{"formula": "ScGa₂AlO₆", "sg": "R3, #146", "xc": "r2SCAN meta-GGA", "computed band gap [eV]": 4.8}
{"formula": "tetragonal BaTiO₃", "xc": "PW91", "computed band gap [eV]": 1.8, "observed": "band gap 3.3 eV"}
{"formula": "ZnV₂P₄O₁₄", "sg": "P1̄, #2", "xc": "DFT (PBE)", "computed band gap [eV]": 0.2}
{"formula": "K₂PdC₂", "sg": "P3̄m1, #164", "xc": "GW (G₀W₀@PBE)", "computed band gap [eV]": 2.0, "observed": "optical gap 2.55 eV (at the absorption edge's inflection point, at an unstated temperature, by diffuse reflectance, on a powder)"}